We ran MEAM (force field) on Pt5Ni7 in C222 and found that its average volume per atom is 12.8 Å3/atom.

When Ba2SrCu3As3 in R32 (R32 chemical order, 58% hetero-pairs) is calculated with PET-OMat-S (machine-learned potential), the average volume per atom is 24.8 Å3/atom.

We ran r²SCAN on Y3GaSe2 in C2/m and found that its average volume per atom is 24.8 Å3/atom.

When YB6 (yttrium hexaboride) in Pm-3m is calculated with PET-OMat-S (machine-learned potential), the average volume per atom is 9.8 Å3/atom.

When PbCd3S3Te in R3m is calculated with MACE-MPA-0 (machine-learned potential), the average volume per atom is 30.3 Å3/atom.

When Ca2CoPt3 in R-3m is calculated with r²SCAN (remark: not the ground state), the average volume per atom is 18.0 Å3/atom.

When unstrained Na2O (Fm-3m) is measured, the volume is 14.25 Å³/atom (diffraction). When Na2O in Fd-3m (-2% biaxial strain in the (111) plane) is calculated with r2SCAN0, the average volume per atom is 39.8 Å3/atom.

When Cu4Cd2SnSiS2Se6 in Cm is calculated with r²SCAN, the average volume per atom is 22.6 Å3/atom.

We ran GGA-PBEsol on BaAg2MnS4 in I222 and found that its average volume per atom is 21.5 Å3/atom.

We ran TM on LaInS2 in R-3m (1.5 GPa) and found that its average volume per atom is 27.3 Å3/atom.

When Mg8SeTe7 in Fmm2 (+1.5% biaxial strain in the (100) plane) is calculated with HSE, the average volume per atom is 33.2 Å3/atom.

We ran MACE-MPA-0 (machine-learned potential) on HfCoPdIn in P4/nmm and found that its average volume per atom is 16.5 Å3/atom.

When Hf2TiN in Cmmm is calculated with HSE, the average volume per atom is 16.4 Å3/atom.

We ran SG4 on Co4PtAl5 in P4/mmm (+0.8% (001) biaxial strain) and found that its average volume per atom is 12.0 Å3/atom.

We ran GGA-PBEsol on Rb2Sb2SSe3 in P1 and found that its average volume per atom is 34.7 Å3/atom.

We ran BEEF-vdW on Sr2GeO4 (strontium orthogermanate) in I4/mmm and found that its average volume per atom is 13.6 Å3/atom.